{"compound": "HfB", "space_group": "Cmcm", "method": "DFT (r2SCAN)", "C11 [GPa]": 408, "C12 [GPa]": 118, "C13 [GPa]": 91.8, "C22 [GPa]": 356, "C23 [GPa]": 89.8, "C33 [GPa]": 474}
{"compound": "Co7(HPO4)4(PO4)2", "space_group": "P-1", "method": "r²SCAN+U", "C44 [GPa]": 55.3, "C55 [GPa]": 45.7, "C66 [GPa]": 44.7, "C14 [GPa]": -10.6, "C15 [GPa]": -5.6, "C16 [GPa]": 7.2}
{"compound": "Mn2Pd3Au6", "space_group": "C2/m", "method": "DFT (r2SCAN)", "C46 [GPa]": 1.1}
{"compound": "orthorhombic BaPu₂Se₄", "space_group": "Cmcm", "method": "r²SCAN+rVV10", "magnetic moment [Bohr magnetons per atom]": 0.71}
{"compound": "tetragonal Er₂Mn₃Si₅", "space_group": "P4/mnc", "method": "DFT (r2SCAN)", "avg. Bader vol. (Er) [Å^3]": 14.8, "avg. Bader vol. (Mn) [Å^3]": 12.2, "avg. Bader vol. (Si) [Å^3]": 17.1}
{"compound": "KNa2LaBr6", "space_group": "R3", "method": "r²SCAN+rVV10", "ΔEf [eV atom⁻¹]": -1.99}
{"compound": "orthorhombic La₃Ru₃Zn₈", "space_group": "Immm", "method": "DFT (r2SCAN)", "avg. Bader vol. (La) [Å^3]": 22.1, "avg. Bader vol. (Ru) [Å^3]": 19.8, "avg. Bader vol. (Zn) [Å^3]": 17.6}
{"compound": "monoclinic UH₂Br₂", "space_group": "C2/m", "method": "hybrid DFT (HSE06)", "calculated band gap [eV]": 2.61}
{"compound": "triclinic C₁₂H₁₉N₃O₂", "space_group": "P-1", "method": "hybrid DFT (HSE06)", "calculated minimum vertical gap between the valence and conduction bands [eV]": 5.36, "calculated Eg^SOC [eV]": 5.29}
{"compound": "tetragonal Ta₅Nb₄Pt", "space_group": "P4/mmm", "method": "DFT (r2SCAN)", "tantalum 5d density of states at the Fermi energy per eV per tantalum atom": 0.90, "niobium 4d density of states at the Fermi energy per eV per niobium atom": 0.98, "platinum 5d density of states at the Fermi energy per eV per platinum atom": 0.32}
{"compound": "orthorhombic Sc₃Zn", "space_group": "Immm", "method": "DFT (r2SCAN)", "reflectance (λ = 450 nm) [%]": 48, "reflectance (λ = 550 nm) [%]": 51, "reflectance (λ = 633 nm) [%]": 50, "reflectance (λ = 650 nm) [%]": 52}
{"compound": "monoclinic CoNi₅Pt₂", "space_group": "C2/m", "method": "DFT (r2SCAN)", "(ρλ)_max (worst transport axis) [×10⁻¹⁶ Ω m²]": 9.96, "spin polarization of the current [%]": 55}
{"compound": "trigonal CsW₃Cl₉", "space_group": "P-3", "method": "r²SCAN+U+rVV10", "mean W spin moment together with the spin it induces in its surroundings [μ_B]": 2}
{"compound": "monoclinic SrYb₄Si₅O₁₇", "space_group": "P2₁/m", "method": "DFT (r2SCAN)", "2p-projected electron count per O site in the occupied bands": 5.1, "mean energy of the filled oxygen 2p states measured from the valence band edge [eV]": -2.75}
{"compound": "Cs5AgF6", "space_group": "C2/m", "method": "DFT (r2SCAN)", "EFG tensor eigenvalue Vzz for Ag [×10²¹ V/m²]": -14.0, "electric field gradient asymmetry η at the silver nucleus": 0.04}
{"compound": "tetragonal La₄SnSb₂Te", "space_group": "I-4m2", "method": "r²SCAN+rVV10", "(ρλ)_max (worst transport axis) [×10⁻¹⁶ Ω m²]": 104}
{"compound": "orthorhombic Lu₃BC₃", "space_group": "Cmcm", "method": "DFT (r2SCAN)", "shortest B–C bond length [Å]": 1.45, "shortest Lu–C bond length [Å]": 2.28}
{"compound": "hexagonal ZrCu₅", "space_group": "P6/mmm", "method": "DFT (r2SCAN)", "mean atomic volume [Å³ per atom]": 13.6}
{"compound": "YNi2SbO6", "space_group": "R3", "method": "r²SCAN+U", "electron effective mass for density of states calculations [m₀]": 0.35, "conduction-band effective DOS at 300 K [cm^-3]": 5.3e+18, "energy separation to the next conduction band of the same spin [eV]": 0.71, "separation between Ec↑ and Ec↓ [eV]": 0.02, "mh [m₀]": 7.4, "m*_DOS,h [m₀]": 14}
{"compound": "orthorhombic BaCa₂MgSe₄", "space_group": "Cmcm", "method": "r²SCAN+rVV10", "C11 [GPa]": 92.9, "C12 [GPa]": 34.7, "C13 [GPa]": 25.6, "C22 [GPa]": 80.9, "C23 [GPa]": 26.1, "C33 [GPa]": 73.3}
{"compound": "triclinic ordered SI₀.₅Cl₀.₅", "space_group": "P-1", "method": "r²SCAN+rVV10", "electron effective mass m* [m₀]": 2.20}
{"compound": "Pd6GaAl", "space_group": "P4/mmm", "method": "DFT (r2SCAN)", "ΔEf [eV atom⁻¹]": -0.53}
{"compound": "tetragonal MgPt", "space_group": "P4/mmm", "method": "DFT (r2SCAN)", "ΔEf [eV atom⁻¹]": -0.91, "expt.": "MgPt (P213): formation enthalpy = -157 kJ/mol, or -0.816 eV per atom (give or take 0.022, at 298 K, by solution calorimetry)"}
{"compound": "Ti4SiP", "space_group": "P4/mcc", "method": "DFT (r2SCAN)", "avg. Bader vol. (Ti) [Å^3]": 12.8, "avg. Bader vol. (Si) [Å^3]": 19.8, "avg. Bader vol. (P) [Å^3]": 18.6}